Ga3SbAs4 (P3m1, #156) | GFN1-xTB (tight binding) (remark: without LO-TO splitting) | highest optical phonon frequency at Γ: 241 cm⁻¹
PdAg2Se2 (Cmc21, #36) | OFR2 | ΔHf: -0.18 eV per atom
Cu4AgDy (F-43m, #216), ε_biax = +2% in the (111) plane, all other strains zero | PBEsol | highest spin moment of any atom: 4.753 μ_B | ⟨σ∥⟩ (tension positive): 4.728 GPa
Bi2GaSr (P4/mmm, #123) | r²SCAN+SOC | D(E) averaged from about 0.2 eV below to about 0.2 eV above EF: 0.352 states/eV per atom | average electron speed at the Fermi level: 7.556 10⁵ m/s
Al3CuRh (I4mm, #107) | PBEsol | atomic volume: 13.7 A^3/atom
D019 WCo3 (P63/mmc), -2.4% biaxial strain in the (0001) plane | PBEsol | εzz (z normal to the (0001) plane): 1.445 %
Tl4Ga3InSe8 (P3m1, #156), -0.5% (0001) biaxial strain | optPBE-vdW | strain energy per atom: 0.360 meV per atom | ⟨σ∥⟩ (tension positive): -0.327 GPa
NaMgYI6 (P312) | SevenNet-l3i5+D3(BJ) (machine-learned potential) | ΔHf: -1.54 eV per atom
C17H22B10 (P-1, #2) | rVV10 (remark: doubtful) | atomic volume: 9.0 A^3/atom; vs measured: volume = 9.63 Å³/atom (293 K, diffraction)
InHf3O (Cmcm, #63), -3% (001) biaxial strain | r2SCAN | a: 3.166 angstrom | b-axis lattice constant: 11.15 angstrom | c-axis length: 9.631 angstrom | ρ: 13.02 g/cc | average distance from each atom to its closest neighbor: 2.368 angstrom | minimum distance from In to its nearest neighbors: 2.946 angstrom
InSbSSe2 (P3m1, #156) | rev-vdW-DF2 | atomic volume: 25.6 A^3/atom
Zn2Rh3Ba (P6/mmm, #191), ε_biax = -3.6% in the (0001) plane, all other strains zero | HSE06 | calculated VBM–CBM gap: 0.00 eV
Mo3Mg2O8 (C2/m, #12) | HSE06 (remark: doubtful) | calculated VBM–CBM gap: 0.36 eV
NiTa7 (I4/mmm, #139), under 3 GPa pressure | r2SCAN | relative volume change: -1.411 %
ScKSe2 (P3m1, #156) | r2SCAN | ΔHf: -1.77 eV per atom
CHCl3 (P63), at 8 GPa | B3PW91 | calculated lowest direct band-gap energy E_dir: 6.673 eV
infinite-layer NiGdO2, under 12 GPa pressure | HSEsol | calculated VBM–CBM gap: 0.00 eV
Pb2LiNaCl6 (R3, #146) | LDA | harmonic average of the effective mass of holes over crystal directions: 2.116 m₀
AgCu7 (Fm-3m, #225), keeping the Pd7Ag lattice | PBEsol | bulk modulus K: 45 GPa
ZnCd2S2Se (Imm2, #44) | vdW-DF | calculated VBM–CBM gap: 1.06 eV
Nb2PdS6 (C2/m, #12), uniaxial strain ∥ [010]: +1% | r²SCAN+D3(BJ) | atomic volume: 19.4 A^3/atom
Ti2ZrPb3O9 (Pm, #6), uniaxial strain ∥ [001]: +1.6% | PBEsol (remark: doubtful) | harmonic average of the effective mass of holes over crystal directions: 0.533 m₀
HgZn3S2Te2 (R3m) | r²SCANh | calculated VBM–CBM gap: 0.21 eV
HfTiO4 (P-421m), -0.8% biaxial strain in the (001) plane | PBEsol (remark: without LO-TO splitting) | highest optical phonon frequency at Γ: 816 cm⁻¹
BiHfBa2O6 (P-1, #2) | LDA | D(E) averaged from about 0.2 eV below to about 0.2 eV above EF: 0.244 states/eV per atom
CaBaSeTe (R3m, #160) | PBEsol | ΔHf: -1.83 eV per atom
In2Ge2O5 (P-3m1, #164) | HSE06 | threshold energy for strong absorption (10 per micrometer): 2.337 eV | R at 589 nm: 25.27 % | optical constant n at 589 nm: 3.013 | extinction coefficient κ (λ = 589 nm): 0.148 | optical constant n at 193 nm: 2.084 | extinction coefficient κ (λ = 193 nm): 1.889
Sn2LiLu (P4/nmm, #129) | HSE06 | bulk modulus K: 52 GPa
CoPd6Al (P4/mmm) | PBEsol (remark: not the ground state) | atomic volume: 14.0 A^3/atom
Co3TiB2 (P6/mmm, #191) | r2SCAN | atomic volume: 9.6 A^3/atom
SnSi5CGe5 (P3m1, #156) | PET-OMAD-S (machine-learned potential) | ΔHf: 0.23 eV per atom
beta-CdUO4 | HSE06 | calculated lowest direct band-gap energy E_dir: 3.903 eV